## ZnSe
revPBE+D3 results
electronic permittivity: 7.03
experiment: electronic permittivity = 5.9 (cubic)

## CdTe
r2SCANh results
electronic permittivity: 7.06
experiment: electronic permittivity = 6.9 (298 K)

## calcite CaCO3
HSE06 results
electronic permittivity: 2.52
experiment: electronic permittivity = 2.17 (along c, infrared reflectance)

## barite (BaSO4)
revPBE+D3 results
electronic permittivity: 2.83

## K2Mo2O7 (P-1, #2)
RPBE results
remark: it relaxed far from the starting structure
electronic permittivity: 2.83

## iron pyrite (FeS2)
HSEsol results
electronic permittivity: 10.2
experiment: electronic permittivity = 19.8 (298 K)

## chalcopyrite CdSiAs2
r2SCANh results
electronic permittivity: 10.5
experiment: electronic permittivity = 11.6 (in the basal plane)

## orthorhombic CaTa2O6, geometry optimized with r2SCAN
r2SCAN with spin-orbit coupling, by independent particles and with the shift to HSE06's gap results
electronic permittivity: 4.30

## rock salt NaI
B3LYP results
electronic permittivity: 3.04
experiment: electronic permittivity = 2.93

## antifluorite Mg2Ge (Fm-3m, #225)
PBE+D3 results
electronic permittivity: 15.8
experiment: electronic permittivity = 13.9

## niter (KNO3)
r2SCAN+D3 results
electronic permittivity: 2.11

## zinc blende BeTe
BLYP results
electronic permittivity: 7.06
experiment: electronic permittivity = 7 (zinc blende, 298 K, infrared reflection)